DFT results

NaYSe2 (R-3m) (on the lattice of NaYS2) was studied in PBE, where its lowest optical phonon frequency at Γ (imaginary shown as negative) equals 142.7 cm^-1.
O3-type NaFeO2 was studied in PBEsol (remark: not the ground state), where its atomic volume equals 10.5 Å³/atom. As measured, NaFeO2 (Pna21) has a volume of 13.60 Å³/atom (diffraction).